Calculated properties

formula & space group & case & lab value & theory & remark & result \\
\hline
Sr2Cu3O5 & Immm & - & - & PET-OMAD-S (machine-learned potential) & - & atomic volume 12 A^3/atom \\
ordered Ta0.5Nb0.5WS2Se2 & P-6m2, hexagonal & +1.6% biaxial strain parallel to (0001), zero out-of-plane strain & - & optB88-vdW & - & density of states within about 0.4 eV of the Fermi energy 0.418 states/eV per atom \\
HoB2 (holmium diboride) & P6/mmm, hexagonal & biaxial ε_∥ = -1%, (0001) plane & unstrained HoB2 (P6/mmm): saturation moment per atom 3.003 μB (single crystal, 2 K, SQUID magnetization at 5 T along the easy axis) & LDA & - & magnetic moment 1.4 μB/atom \\
TiNbAlC & P-6m2, hexagonal & biaxial ε_∥ = +1%, (0001) plane & - & PET-MAD-S 1.6 (machine-learned potential) & - & E(ε) − E(0) 2.554 meV atom⁻¹; mean in-plane stress σ_∥ (positive = tensile) 2.910 GPa \\
zinc-blende GaAs & F-43m & - & highest zone-centre phonon 269.1 cm⁻¹ (polycrystal, 295 K, micro-Raman) & PBEsol & without LO-TO splitting & highest Γ-point phonon frequency 264 cm-1 \\
ordered Ge0.25Si0.75 & P2/m, monoclinic & uniaxially strained by -1% along [100] & - & Tersoff (force field) & - & E(ε) − E(0) 1.072 meV atom⁻¹; σ (uniaxial, tension positive) -1.663 GPa \\
ZnSiO3 (zinc metasilicate) & C2/m, monoclinic & uniaxially strained by -2.25% along [010] & unstrained ZnSiO3 (C2/c): volume 11.05 Å³/atom (diffraction) & PBEsol & - & atomic volume 9 A^3/atom \\
Sc2Ge2Te5 & P-3m1, trigonal & uniaxial [1-100] strain of +3%, laterally clamped & - & PBEsol0 & - & calculated E_gap 1.6 eV \\
AgCuAl2 & P-6m2, hexagonal & - & - & EAM (force field) & doubtful: it relaxed to a cell whose proportions differ from the given one's by over 8% & atomic volume 16 A^3/atom \\
SnSi5C6 & P3m1 & +1.5% biaxial strain in the (10-10) plane & - & HSE06@PBE & - & calculated E_gap 1.6 eV \\
Ba3CoV2O9 & P-3m1, trigonal & - & - & r²SCAN & - & maximum local spin moment 2.680 μB \\
ordered MgS0.25Se0.25Te0.5 & P-42m, tetragonal & biaxial ε_∥ = -0.5%, (001) plane & - & PBEsol & - & cell length a 6.099 Å; unit-cell parameter c 6.116 Å; crystallographic density D_x 3.383 g/cm³; mean nearest-neighbour (NN) spacing 2.571 Å; shortest bond length from Mg to its first coordination sphere 2.494 Å; first-shell Mg bond distance (max.) 2.750 Å \\